Simulation summary

Ca4AsPF2 (space group Pmm2, orthorhombic) by r2SCAN+D4 (remark: doubtful) => mean electronic relative permittivity 5.656, long-wavelength refractive index (mean over directions) 2.378
scheelite-type CaMoO4 (space group I41/a), +1% biaxial strain in the (110) plane by PBEsol => volume 12.9 Å³ per atom [expt.: unstrained CaMoO4 (I41/a): volume = 12.99 Å³/atom (298 K, diffraction)]
Si2SeS2 (space group Cc, monoclinic) by LDA => volume 26.1 Å³ per atom
CaAl2As2 (space group R-3m) by PBEsol on HSE06 bands + SOC => electron mobility at 300 K (mean over directions) 139.2 cm²/(V s), electron mobility at 300 K (in the basal plane) 184.2 cm²/(V s), electron mobility at 300 K (along c) 49.34 cm²/(V s), hole mobility at 300 K (mean over directions) 449.0 cm²/(V s), hole mobility at 300 K (in the basal plane) 246.6 cm²/(V s), hole mobility at 300 K (along c) 853.7 cm²/(V s)
strontium calcium zinc nitride (SrCaZnN2) (space group I4mm, tetragonal) by PBEsol (remark: doubtful) => mean electron mass 0.36 electron masses
ordered Nb0.2Ta0.8 (space group I4/mmm, tetragonal), constrained to the NbW4 lattice by PBEsol => resistivity from phonons at 300 K (in the basal plane) 10.86 μΩ cm, resistivity from phonons at 300 K (along c) 12.05 μΩ cm, electron-phonon coupling constant λ 0.881, electrons' mean free path at 300 K 4.001 nm
Mg6GeO8 (space group Fm-3m, cubic) by r2SCAN => lattice constant a 8.386 Å, density 3.901 g/cm³, mean distance to the nearest neighbour 2.008 Å
Mn2AlGe (space group I4mm) by SevenNet-l3i5 (machine-learned potential) (remark: without LO-TO splitting) => top optical phonon 419 cm⁻¹
ordered HgSe0.75S0.25 (space group Amm2, orthorhombic) by r2SCAN (remark: without LO-TO splitting) => top optical phonon 234 cm⁻¹
indium bismuth antimonide (In2BiSb) (space group P-4m2, tetragonal) by r2SCAN => volume 36.9 Å³ per atom
K2HfF4BrCl (space group Cm, monoclinic), under an applied pressure of 3 GPa by HSE06+BSE => binding energy of the lowest direct exciton 2.000 eV, energy of the lowest bright exciton 4.946 eV, refractive index at 589 nm with excitons 1.758
barium iron antimonide (BaFe2Sb2) (space group I4/mmm, tetragonal) by PET-OMat-S (machine-learned potential) (remark: not the ground state; without LO-TO splitting) => top optical phonon 242 cm⁻¹
intermetallic LuNi (space group Pm-3m, cubic) by LDA => volume 16.5 Å³ per atom
In4AlPAs4 (space group Imm2, orthorhombic) by PBEsol => energy of formation -0.24 eV per atom
MgSnPAs (space group R3m, rhombohedral) by PBEsol => elastic constant C44 15.16 GPa, Poisson's ratio (Hill average) 0.323, longitudinal speed of sound in a polycrystal 4.426 km/s, transverse speed of sound in a polycrystal 2.265 km/s, elastic Debye temperature 254.3 K
ordered Mg0.75Zn0.25O (space group Pmmm, orthorhombic), (001) in-plane biaxial strain of +2.4% by PBEsol => computed band gap 2.72 eV